First-principles data

* hexagonal YInO3 (#185): r2SCAN cell volume per atom 14 Å³/atom; vs observed: volume 13.86 Å³/atom (diffraction)
* CrRhTeO6 (#113): r2SCAN+U cell volume per atom 11 Å³/atom